DFT (LDA) run on In2AuTi in P4/mmm, No. 123 finished: average volume per atom = 18.2 Å³/atom
BLYP run on Cu2Ni in P-3m1, No. 164 finished: average volume per atom = 12.0 Å³/atom
WC run on Ni2Mo2Si3Ge in P4mm finished: average volume per atom = 12.9 Å³/atom
PET-OMat-S (machine-learned potential) run on Cr5CsSe8 in C2/m, No. 12, at 2 GPa finished: average volume per atom = 21.7 Å³/atom
DFT-PBEsol run on Ti3ZrBi2P2 in P3m1, P3m1 order with 27% unlike pairs finished: average volume per atom = 19.0 Å³/atom
DFT-PBEsol run on Y4Co3Zn in Pmm2, +0.5% biaxial strain in the (010) plane finished: average volume per atom = 20.3 Å³/atom
DFT-PBEsol run on MoPd in Pmma finished: average volume per atom = 14.7 Å³/atom
r2SCAN+D3(BJ) run on chlorotrifluoromethane (CClF3) in Cmc21, No. 36, at 1.5 GPa (remark: doubtful: two programs disagree under rVV10) finished: average volume per atom = 14.0 Å³/atom
PBEsol+D3(BJ) run on Ca2Cs2PAs in P4mm, No. 99 finished: average volume per atom = 32.5 Å³/atom
PBEsol+SOC run on Bi2UO6 in P-3m1, No. 164, +0.5% biaxial strain in the (0001) plane finished: average volume per atom = 13.8 Å³/atom
DFT (r2SCAN) run on willemite-II silicon nitride, +0.5% biaxial strain in the (001) plane finished: average volume per atom = 9.6 Å³/atom; vs measured: unstrained Si3N4 (P63/m): volume 10.39 Å³/atom (200 K, diffraction)
DFT (r2SCAN) run on CoGe2 in Cmce, +4.5% biaxial strain in the (100) plane finished: average volume per atom = 14.9 Å³/atom
DFT-PBEsol run on RhLiCs2F6 in P-3m1, No. 164, -2% uniaxial strain along [11-20] finished: average volume per atom = 16.8 Å³/atom
DFT-PBEsol run on AlPd2Pt in P4/mmm, No. 123 finished: average volume per atom = 14.3 Å³/atom
r2SCAN+rVV10 run on Cr2Se2ClI in Pmm2, No. 25 finished: average volume per atom = 24.3 Å³/atom
PET-OMAD-S+D3(BJ) (machine-learned potential) run on Nb3TeI7 in P3m1, No. 156, -1.6% uniaxial strain along [11-20] finished: average volume per atom = 28.4 Å³/atom
DFT (r2SCAN) run on Zr3NbTi2Ge4 in Amm2 finished: average volume per atom = 17.9 Å³/atom
r2SCAN+rVV10 run on GeSc2Te4 in R-3m, No. 166 finished: average volume per atom = 31.2 Å³/atom
DFT-PBEsol run on H8Ni3P2O12 in P21/c finished: average volume per atom = 8.1 Å³/atom
DFT-PBEsol run on chalcopyrite silver gallium sulfide, +3% uniaxial strain along [100] finished: average volume per atom = 21.0 Å³/atom; vs measured: unstrained AgGaS2 (I-42d): volume 21.15 Å³/atom (diffraction)
PET-OMat-S (machine-learned potential) run on PbGe3C2 in P3m1, No. 156 finished: average volume per atom = 18.4 Å³/atom
DFT (LDA) run on GaCdTiMg in Pmmm, No. 47, -1.5% biaxial strain in the (010) plane finished: average volume per atom = 16.6 Å³/atom
DFT-PBEsol run on beta-copper gallium oxide, -2.4% biaxial strain in the (010) plane finished: average volume per atom = 11.4 Å³/atom; vs measured: unstrained CuGaO2 (Pna21): volume 11.90 Å³/atom (293 K, diffraction)
HSE03 run on Al2Ag5 in I4/mmm, No. 139 finished: average volume per atom = 16.8 Å³/atom
DFT-PBEsol run on ZrPt8 in I4/mmm finished: average volume per atom = 15.4 Å³/atom
r2SCAN+rVV10 run on ZrInN2 in P4/mmm, No. 123 finished: average volume per atom = 12.6 Å³/atom
rev-vdW-DF2 run on arsine (AsH3) in Ama2, No. 40 (remark: doubtful) finished: average volume per atom = 15.5 Å³/atom
DFT (r2SCAN) run on LaRbCs2F6 in Fm-3m, No. 225 finished: average volume per atom = 24.6 Å³/atom
DFT (r2SCAN) run on HP-bismuth oxide in P31c, No. 159 finished: average volume per atom = 16.0 Å³/atom; vs measured: Bi2O3 (P-421c): volume 16.88 Å³/atom (diffraction)
DFT-PBEsol run on Pd9CoMn2 in P4/mmm, No. 123 finished: average volume per atom = 14.1 Å³/atom
DFT-PBEsol run on In2Cu2SSe3 in P1, No. 1 finished: average volume per atom = 23.1 Å³/atom
DFT (LDA) run on AuAgNa2S2 in P-6m2, No. 187 finished: average volume per atom = 19.3 Å³/atom